Calculations on SnSiGe2 (P-4m2) with DFT-LDA yield a lattice constant a of 4.076 Å and a lattice constant c of 5.784 Å. With DFT-LDA, we obtain for Al2InN3 (Cmc21, orthorhombic) a lattice constant a of 3.199 Å, a lattice constant b of 16.80 Å and a lattice constant c of 5.225 Å. With r²SCAN, we obtain for BaO3Re (Pm-3m, cubic) a lattice constant a of 4.033 Å. With r²SCAN, we obtain for AlCuTi2 (Pmmm, orthorhombic) a lattice constant a of 2.904 Å, a lattice constant b of 3.878 Å, a lattice constant c of 5.340 Å, a density of 5.143 g/cm³, a mean distance to the nearest neighbour of 2.642 Å and a shortest distance between two atoms of 2.613 Å. Calculations on an arsenic-on-sulfur substitution (AsS) (next to 1 Hg and 3 Mg) in ordered Mg0.5Hg0.5S (R3m, rhombohedral) (1-in-14 replacement) with GGA-PBE yield a lattice constant a of 4.156 Å, a lattice constant c of 20.21 Å, a mean distance from the doped site to its 4 nearest neighbours of 2.593 Å and a change in volume per atom of 1.111 %. With rev-vdW-DF2, we obtain for MnNiP2S6 (C2, monoclinic) a lattice constant a of 5.883 Å, a lattice constant b of 10.20 Å and a lattice constant c of 6.614 Å. With GGA-PBEsol, we obtain for a mercury-on-indium substitution (HgIn) (4-fold site) in In7Pt3 (Im-3m, cubic) (3.57% Hg substitution) a lattice constant a of 9.447 Å, a mean distance from the doped site to its 4 nearest neighbours of 2.826 Å and a change in volume per atom of -0.088 %. Calculations on an aluminum-on-silicon substitution (AlSi) (site 2 of 2) in α-N4Si3 (1-in-12 replacement) with GGA-PBE yield a lattice constant a of 7.890 Å, a lattice constant c of 5.654 Å, a mean distance from the doped site to its 4 nearest neighbours of 1.844 Å and a change in volume per atom of 1.730 %. Calculations on ordered SnS0.5Se1.5 (P-3m1, trigonal) with r2SCAN+D3(BJ) yield a lattice constant a of 3.785 Å and a lattice constant c of 24.59 Å. Calculations on C2GeTi3 MAX phase with r²SCAN yield a lattice constant a of 3.093 Å and a lattice constant c of 17.82 Å. In experiments on C2GeTi3 (P63/mmc), a = 3.07, c = 17.76 Å. With r²SCAN, we obtain for a phosphorus-on-oxygen substitution (PO) in rutile-type O2Ru (1-in-16 replacement) a lattice constant a of 4.570 Å, a lattice constant c of 3.129 Å, a mean distance from the doped site to its 3 nearest neighbours of 2.140 Å and a change in volume per atom of 4.427 %. With DFT-LDA, we obtain for CoGeNiSi (Pmc21, orthorhombic) a lattice constant a of 3.219 Å, a lattice constant b of 5.742 Å, a lattice constant c of 5.192 Å, a density of 7.555 g/cm³, a mean distance to the nearest neighbour of 2.263 Å and a shortest distance between two atoms of 2.231 Å. Calculations on Ga substituting for Zn in NaZnAs (P4/nmm) (1 in 8) with GGA-PBEsol yield a lattice constant a of 4.181 Å, a lattice constant c of 6.993 Å, a mean distance from the doped site to its 4 nearest neighbours of 2.578 Å and a change in volume per atom of 2.157 %. Calculations on an antimony-on-sulfur substitution (Sb_S) (site 6 of 8) in MoS8VW2 (P3m1, trigonal) (3.12% Sb substitution) with PBE+D3(BJ) yield a lattice constant a of 3.155 Å, a lattice constant c of 24.11 Å, a mean distance from the doped site to its 3 nearest neighbours of 2.767 Å and a change in volume per atom of 1.114 %. Calculations on N6NbTa5 (Cm, monoclinic) with GGA-PBEsol yield a lattice constant a of 10.36 Å, a lattice constant b of 5.793 Å and a lattice constant c of 5.181 Å. Calculations on a sulfur-on-bromine substitution (SBr) in AsBr2RbSn2 (P-6m2, hexagonal) (1-in-8 replacement) with r²SCAN yield a lattice constant a of 4.221 Å, a lattice constant c of 12.47 Å, a mean distance from the doped site to its 6 nearest neighbours of 3.243 Å and a change in volume per atom of -1.006 %. With GGA-PBE, we obtain for Au2Cu5Pd (P4/mmm, tetragonal) a lattice constant a of 3.918 Å and a lattice constant c of 7.269 Å. Calculations on a phosphorus-on-selenium substitution (PSe) (3-fold site) in rhombohedral Bi2Se3 (16.7% P substitution) with PBE+D3(BJ) yield a lattice constant a of 4.088 Å, a lattice constant c of 27.99 Å, a mean distance from the doped site to its 3 nearest neighbours of 2.729 Å and a change in volume per atom of -4.175 %. Calculations on ordered Pb2Sn0.5Ge0.5 (P4/mmm, tetragonal) with GGA-PBE yield a lattice constant a of 5.127 Å, a lattice constant c of 7.627 Å, a density of 8.450 g/cm³, a mean distance to the nearest neighbour of 3.156 Å and a mean distance from Sn to its 8 nearest neighbours of 3.256 Å. With r²SCAN, we obtain for orthorhombic PtSi a lattice constant a of 5.617 Å, a lattice constant b of 3.613 Å and a lattice constant c of 5.943 Å. In experiments on PtSi (Pnma), a = 5.595, b = 3.603, c = 5.932 Å (diffraction, on the paper's own axes). Calculations on RbKPt4Se6 (R3m) with GGA-PBE yield a lattice constant a of 7.542 Å and a lattice constant c of 20.24 Å. Calculations on HfOS (P213, cubic) with GGA-PBEsol yield a lattice constant a of 5.629 Å, a density of 8.435 g/cm³, a mean distance to the nearest neighbour of 2.224 Å and a shortest distance between two atoms of 2.056 Å. Experimentally, HfOS (P213) has a = 5.682 Å (single crystal, X-ray diffraction). Calculations on ordered In0.5Al0.5Sb (R3m, rhombohedral) with r²SCAN yield a lattice constant a of 4.499 Å and a lattice constant c of 22.06 Å. With r²SCAN, we obtain for an oxygen-on-nitrogen substitution (ON) (site 2 of 2) in NNbTa (P31m, trigonal) (1-in-9 replacement) a lattice constant a of 5.293 Å, a lattice constant c of 4.976 Å, a mean distance from the doped site to its 6 nearest neighbours of 2.175 Å and a change in volume per atom of 0.121 %. With GGA-PBEsol, we obtain for ordered Ga0.5Al0.5As0.5Sb0.5 (Pm, monoclinic) a lattice constant a of 7.228 Å, a lattice constant b of 4.184 Å and a lattice constant c of 13.85 Å. With GGA-PBEsol, we obtain for As substituting for N (next to 2 Hf and 4 Zr) in HfZrN2 (P4/mmm) (1 in 16) a lattice constant a of 3.244 Å, a lattice constant c of 4.586 Å, a mean distance from the doped site to its 6 nearest neighbours of 2.471 Å and a change in volume per atom of 4.325 %. With GGA-PBEsol, we obtain for CdMgS3Zn (P3m1, trigonal) a lattice constant a of 3.676 Å and a lattice constant c of 9.023 Å. Calculations on MgAgAs-type LuNiSb with r²SCAN yield a lattice constant a of 6.233 Å. In the lab, it shows a = 6.226 Å (295 K, powder X-ray diffraction). With GGA-PBEsol, we obtain for a nitrogen-on-carbon substitution (NC) (site 2 of 6) in C2NbSi (P3m1, trigonal) (1-in-18 replacement) a lattice constant a of 3.191 Å, a lattice constant c of 16.44 Å, a mean distance from the doped site to its 4 nearest neighbours of 2.011 Å and a change in volume per atom of -0.529 %. With GGA-PBEsol, we obtain for As substituting for S (7-fold site) in K6ZnS4 (P63mc) (12.5% As) a lattice constant a of 9.711 Å, a lattice constant c of 7.665 Å, a mean distance from the doped site to its nearest neighbour of 2.470 Å and a change in volume per atom of 2.263 %. Calculations on a carbon-on-nitrogen substitution (CN) in NZr (P63/mmc, hexagonal) (12.5% C substitution) with r²SCAN yield a lattice constant a of 3.200 Å, a lattice constant c of 5.501 Å, a mean distance from the doped site to its 6 nearest neighbours of 2.294 Å and a change in volume per atom of 1.045 %. With r²SCAN, we obtain for a hydrogen-on-oxygen substitution (HO) (5-fold site) in BNa2O3Rb (Pmmn, orthorhombic) (8.33% H substitution) a lattice constant a of 5.702 Å, a lattice constant b of 6.129 Å, a lattice constant c of 5.805 Å, a mean distance from the doped site to its nearest neighbour of 1.251 Å and a change in volume per atom of 6.779 %.